Calculated properties

TiTaRuCo₃ (R3m)
functional: r2SCAN
mean atomic volume: 12.9 Å^3/atom

CrIrCo (P21/m)
functional: LDA
density of states within about 0.4 eV of the Fermi energy: 1.022 states/eV per atom

MoCr₅ (Cmmm)
functional: r²SCAN+rVV10
remark: doubtful: it includes the strain energy of another functional's geometry
enthalpy of formation: 0.28 eV per atom

Y₂PdAl (Amm2)
functional: r2SCAN
mass per unit volume: 5.441 g cm⁻³
mean NN distance: 2.880 angstrom
unit-cell edge length a: 4.445 angstrom
lattice parameter b: 3.832 angstrom
cell length c: 11.15 angstrom
mean bond length at the Pd site for 2-fold coordination: 2.711 angstrom

cubic BaPbO₃
functional: r²SCAN-L
density of states within about 0.4 eV of the Fermi energy: 0.499 states/eV per atom

ZrSnSe4 (I-4)
functional: PBEsol
unit-cell edge length a: 5.777 angstrom
cell length c: 10.92 angstrom
mass per unit volume: 4.792 g cm⁻³
mean NN distance: 2.541 angstrom
mean bond length at the Se site for 2-fold coordination: 2.547 angstrom

TiSnS₄ (P4̄m2), 2 + 2 superlattice
functional: PBEsol
enthalpy of formation: -0.86 eV per atom

Ni₃Pd₃Sn₂ (Pmm2), 1 + 1 superlattice
functional: TPSS
computed electronic band gap: 0.00 eV

BaSr₂TeSeS (P1), 2 + 2 superlattice
functional: PBEsol
enthalpy of formation: -1.96 eV per atom

KBrF (I4/mmm)
functional: GW (G0W0 from r²SCAN)
computed electronic band gap: 5.29 eV

YLu (P6̄m2), 3 + 3 superlattice
functional: r2SCAN
density of states within about 0.4 eV of the Fermi energy: 1.558 states/eV per atom

Ba2MoWO8 (I-4), 1 + 1 superlattice
functional: PET-OMat-S (machine-learned potential)
Debye temperature from elastic wave velocities: 264.0 K

TaSe₂, nanosheet, two layers, turned 180°, Se over Se
functional: HSEsol
density of states within about 0.2 eV of the Fermi energy: 0.470 states/eV per atom

ZrNb₂Cd (P4₂/mmc)
functional: HSE06
mean atomic volume: 19.4 Å^3/atom

Ta₃Fe₂ (I4/mmm)
functional: LDA
remark: doubtful: it includes the strain energy of another functional's geometry
enthalpy of formation: -0.04 eV per atom

Zr₂CuP₂ (P6₃/mmc)
functional: PET-MAD-S 1.6 (machine-learned potential)
elastic tensor component C44: 89.52 GPa
maximum phonon frequency at Γ (simulation cell): 404.2 1/cm
ν_VRH: 0.284
polycrystalline P-wave velocity: 6.186 km/s
vt (polycrystal): 3.398 km/s
Debye temperature from elastic wave velocities: 442.4 K

MnAlB (C2/m)
functional: LDA
density of states within about 0.4 eV of the Fermi energy: 0.354 states/eV per atom

Mo₂W₂Ir₂PtAg (Pmm2), 1 + 1 superlattice
functional: SevenNet-0 (machine-learned potential)
GH: 58.08 GPa
Young's modulus E in the Hill approximation: 164.1 GPa
maximum phonon frequency at Γ (simulation cell): 184.7 1/cm
ν_VRH: 0.413
polycrystalline P-wave velocity: 4.852 km/s
vt (polycrystal): 1.869 km/s

Lu₂MnNi₂ (Immm)
functional: PET-OMat-S (machine-learned potential)
enthalpy of formation: -0.36 eV per atom

Ca₂Ir₂In (Immm)
functional: PBEsol
enthalpy of formation: -0.43 eV per atom

HfFeAg₄ (F4̄3m)
functional: PBEsol
mean atomic volume: 17.3 Å^3/atom

anti-CdI2-type Ta₂C
functional: MACE-MPA-0 (machine-learned potential)
enthalpy of formation: -0.64 eV per atom
lab value: formation enthalpy -202.92 kJ/mol (298 K)

CrMoP₂ (P6̄m2), 2 + 2 superlattice
functional: PBEsol+DMFT
largest long-lived d-shell local moment in the paramagnetic state: 0.348 Bohr magnetons
instantaneous d-shell moment (maximum over sites): 1.961 Bohr magnetons
mass enhancement m*/m: 1.286

Ni2In-type Zr₂Al
functional: LDA
enthalpy of formation: -0.39 eV per atom

La2Rh4Si4ON (P4/nmm), 2 + 2 superlattice
functional: PBEsol
enthalpy of formation: -1.36 eV per atom

ScCu₂Al₃ (P6/mmm)
functional: PBEsol
density of states within about 0.4 eV of the Fermi energy: 0.309 states/eV per atom

NaLiSc2S4 (P3m1), 1 + 1 superlattice
functional: revM11
computed electronic band gap: 7.56 eV

In4SeS (R-3m), 2 + 2 superlattice
functional: HSE06
computed electronic band gap: 0.00 eV

Bi2Se2ICl (P3m1), 1 + 1 superlattice
functional: r²SCAN+D3(BJ)
enthalpy of formation: -0.69 eV per atom

TaPtSe₃Te (P3m1)
functional: HISS
density of states within about 0.4 eV of the Fermi energy: 0.269 states/eV per atom

Pd₃Cu₂Sb (Cmmm)
functional: HSE06
mean atomic volume: 14.9 Å^3/atom

L12 TiPd₃ (Pm3̄m)
functional: r2SCAN
mean atomic volume: 14.8 Å^3/atom
lab value: volume 13.94 Å³/atom (diffraction)